Computed values

Within r²SCANh, Cd4SiS6 [Cc] is found to have a ΔEf of -0.8 eV per atom.
trigonal Ca2 Gd1 [P-3m1] was studied in DFT (PBE), where its largest site-resolved magnetic moment equals 7.35 Bohr magnetons, its magnetic polarization J equals 0.00 T, its absolute value of the spin polarization at EF equals 0.0 % and its FM stabilisation energy against the most favourable competing order equals -60 meV per magnetic atom.
orthorhombic Co1 Na2 Se2 [Ibam] was studied in r²SCAN+rVV10, where its V/N equals 22 Å³ per atom.
monoclinic Mn4 O5 V1 [P2_1/m] was studied in r²SCAN+U, where its largest site-resolved magnetic moment equals 4.24 Bohr magnetons, its magnetic polarization J equals 0.00 T and its FM stabilisation energy against the most favourable competing order equals -109 meV per magnetic atom.
Within r2SCAN meta-GGA, Pt3AlO2 [P-3m1] is found to have a density ρ of 14.80 g cm⁻³, an energy relative to the most stable decomposition products of 95 meV/atom, an atomization energy per atom of 5.76 eV per atom and a Fermi-level density of states of 0.47 per eV per atom.
LiFe3O5 [C2/m] was studied in r²SCAN+U, where its density ρ equals 4.56 g cm⁻³.
Within DFT (PBE), tetragonal Au1 Cr1 Pt4 Zn4 [P4mm] is found to have a largest site-resolved magnetic moment of 3.04 Bohr magnetons, a magnetic polarization J of 0.00 T, an absolute value of the spin polarization at EF of 0.0 % and a FM stabilisation energy against the most favourable competing order of -412 meV per magnetic atom.
Within r2SCAN meta-GGA, the (1 0 1) surface plane of tetragonal Cd1 Zr3 [P4/mmm] is found to have an E_surf of 1.7 J/m2.
Within r²SCAN+rVV10, triclinic Cu1 F4 Mn1 [P-1] is found to have a magnetic moment of 0.0 μB per atom.
monoclinic F22 Sm2 Sr2 Zr3 [C2/m] was studied in PBE0, where its density ρ equals 3.31 g cm⁻³ and its energy relative to the most stable decomposition products equals 28 meV/atom.
orthorhombic N1 Nb1 Te1 [Pmmn] was studied in r2SCAN meta-GGA, where its density ρ equals 5.87 g cm⁻³ and its Fermi-level density of states equals 0.183 per eV per atom.
tetragonal B1 Ca3 N3 [P4/mmm] was studied in the RPA on the volume (on PBEsol's orbitals), where its V0 (RPA) equals 14.75 Å³ per atom. Experiment gives B1 Ca3 N3 (P4/mmm) a volume of 14.78 Å³/atom (diffraction).